DFT (LDA) gives molysite (FeCl3) (R-3) (+3% uniaxial strain along [11-20]) (remark: not the ground state) a volume of 21.1 Å³/atom. When unstrained FeCl3 (R-3) is measured, the volume is 23.12 Å³/atom (diffraction). DFT-HSE06 gives cubic O6 Pb2 Ru1 Ti1 (Fm-3m) a magnetic moment of 0.20 μB/atom. DFT (LDA) predicts that NiSnSb2 (R3m) has a lattice constant a of 4.175 Å, a lattice constant c of 21.43 Å, a density of 6.483 g/cm³ and a mean distance to the nearest neighbour of 2.520 Å. r2SCAN+D3(BJ) gives monoclinic Br4 Sn1 (P2_1/c) (at 4 GPa) a volume of 28.8 Å³/atom. Experimentally, Br4 Sn1 (P21/c) at ambient pressure has a volume of 38.96 Å³/atom (diffraction).